When W2Ta3 in C2/m is calculated with HISS, the mean atomic volume is 17 Å3/atom.

When AuSnBi in F-43m is calculated with PBEsol, the mean density of states in a window of roughly ±0.2 eV centred on EF is 0.377 states/eV per atom and the mean Fermi velocity ⟨vF⟩ is 7.637 10⁵ m/s.

We ran PBEsol on GeZr3O8 in I-42m and found that its softest optical mode frequency at q = 0 (negative if unstable) is 135.2 cm-1, its directionally averaged lattice thermal conductivity κL at 300 K is 4.404 W/(m·K), its phonon thermal conductivity perpendicular to the c-axis at 300 K is 4.597 W/(m·K) and its isotropic average of the lattice thermal conductivity tensor at 300 K in the absence of isotopic disorder is 4.431 W/(m·K).

When YPt2Al3 in P6/mmm is calculated with r²SCAN, the (ρλ)_c is 13.90 10⁻¹⁶ Ω m².

When CsKIn2O2 in Cm (+2.4% shear strain between [001] and [010]) is calculated with PET-OMat-S (machine-learned potential), the energy difference ΔE with respect to the unstrained lattice is 0.668 meV per atom and the shear stress τ is 0.325 GPa.

When Nb4Mn in I4/m (ε_biax = +3% in the (001) plane, all other strains zero) is calculated with HSE06, the softest optical mode frequency at q = 0 (negative if unstable) is 142.0 cm-1.

We ran PBEsol+DMFT on MgZrIrCo in F-43m (-1.5% biaxial strain in the (110) plane) and found that its maximum dynamically screened moment of a d shell in the paramagnetic state is 0.216 Bohr magnetons, its maximum equal-time d-shell moment is 1.426 Bohr magnetons and its quasiparticle mass enhancement 1/Z is 1.432.

We ran LDA on Tl2In3Br3I2 in C2/m and found that its direction-averaged hole mass mh (harmonic mean) is 0.257 mₑ and its alloy formation enthalpy from the C2/m parent compounds Tl5Br3I2 and In5Br3I2 is 1.335 meV per atom.

We ran M06-SX on AgBa2Br5 in C2/c and found that its computed direct gap Eg,dir is 3.982 eV.

When YNi2Ga in P63/mmc is calculated with HSE06, the mean density of states in a window of roughly ±0.2 eV centred on EF is 0.398 states/eV per atom.

When TaNb2VN4 in Pmm2 is calculated with PET-OMAD-S (machine-learned potential), the K0 is 304 GPa.

When L12 FePd3 in Pm-3m (P = 5 GPa) is calculated with HSE06 (remark: without LO-TO splitting), the highest-frequency Γ mode without LO–TO splitting is 233 cm-1.

When Sc3NiCu2 in Cmmm (-1.5% biaxial strain in the (001) plane) is calculated with r²SCAN (remark: without LO-TO splitting), the highest-frequency Γ mode without LO–TO splitting is 250 cm-1.

When HfZrSnC in P-3m1 is calculated with LDA, the formation energy per atom is -0.9 eV/atom.

When Mg5ZnTe6 in P-31m (uniaxial strain ∥ [0001]: -2%) is calculated with HISS+SOC, the computed band gap is 0.4 eV.

We ran HSE06 on Sr2CaNi3Si6 in C2/m and found that its mean density of states in a window of roughly ±0.4 eV centred on EF is 0.250 states/eV per atom, its highest zone-center phonon frequency of the computed cell is 361.3 cm-1 and its alloy formation enthalpy from the R-3m parent compounds SrNiSi2 and CaNiSi2 is 3.564 meV per atom.

We ran vdW-DF2 on Ge2As2Te5 in P-3m1 (-2.25% uniaxial strain along [11-20]) (remark: without LO-TO splitting) and found that its highest-frequency Γ mode without LO–TO splitting is 172 cm-1.

When ordered InSe2.5S0.5 in P1 is calculated with HLE17, the computed band gap is 1.0 eV.

We ran HSE06 on LaMg2Si2 in I4/mmm (remark: doubtful: it includes the strain energy of another functional's geometry) and found that its formation energy per atom is -0.5 eV/atom.

We ran r²SCAN on SrYAg2 in P4/mmm and found that its mean Fermi velocity ⟨vF⟩ is 4.697 10⁵ m/s, its intraband plasma frequency ωp (isotropic average) is 4.768 eV, its Drude plasma frequency for light polarized in the basal plane is 5.019 eV, its intraband plasma frequency ωp (E ∥ c) is 4.222 eV, its ρ × λ (directional average) is 11.81 10⁻¹⁶ Ω m² and its basal-plane ρλ is 11.02 10⁻¹⁶ Ω m².

We ran PBEsol on RbBa2SbO in P4/mmm and found that its softest optical mode frequency at q = 0 (negative if unstable) is -62.66 cm-1.

We ran r²SCAN on Lu2S2Se in Immm and found that its mean atomic volume is 26 Å3/atom.

We ran PET-OMat-S (machine-learned potential) on Hg2As3P in Pc and found that its formation energy per atom is 0.1 eV/atom.

We ran PBEsol on Rh2PtCuAl4 in C222 and found that its K0 is 185 GPa.

We ran r²SCAN on ordered YHf0.75Zr0.25Sb in C2/m and found that its mean density of states in a window of roughly ±0.4 eV centred on EF is 0.892 states/eV per atom, its highest zone-center phonon frequency of the computed cell is 210.3 cm-1 and its alloy formation enthalpy from the I4/mmm parent compounds YZrSb and YHfSb is -0.608 meV per atom.

When ordered Mg0.25Cd0.75Se0.25Te0.75 in R3m is calculated with HSE06, the formation energy per atom is -0.8 eV/atom.

We ran TM on Hf4PtPd in P4/mmm (uniaxial strain ∥ [001]: -1.2%) and found that its mean density of states in a window of roughly ±0.2 eV centred on EF is 0.523 states/eV per atom, its energy difference ΔE with respect to the unstrained lattice is 0.823 meV per atom and its uniaxial normal stress (compression negative) is -1.226 GPa.

When KH2I in Pmmn is calculated with EV93, the me* is 0.57 mₑ.

We ran r²SCAN on La2FeZnO6 in R-3 (P = 20 GPa) (remark: doubtful) and found that its softest optical mode frequency at q = 0 (negative if unstable) is 43.34 cm-1.

When IrPb in P63/mmc is calculated with HISS, the mean atomic volume is 20 Å3/atom. As measured, IrPb (P63/mmc) has a volume of 19.21 Å³/atom (diffraction).

We ran HSE06 on wurtzite MgTe (+0.75% (0001) biaxial strain) and found that its computed direct gap Eg,dir is 3.213 eV, its energy difference ΔE with respect to the unstrained lattice is 0.745 meV per atom and its average in-plane stress (tensile positive) is 0.491 GPa. In experiments on unstrained MgTe (β, wurtzite, P63mc), the band gap is 3.49 eV (direct).

We ran AM05 on AuAs3O8 in C2/m (remark: doubtful: it relaxed to a cell whose proportions differ from the given one's by over 8%) and found that its formation energy per atom is -0.7 eV/atom.